Calculated properties

LaNiSb in P63/mmc | r²SCAN | formation energy from the elements: -1.0 eV per atom
Heusler Co2MnGa in Fm-3m, #225, uniaxial [111] strain of +3% | HSE06 | calculated band-gap energy: 0.0 eV; vs experimental value: unstrained Co2MnGa (Fm-3m): band gap = 0 eV (a metal, no gap)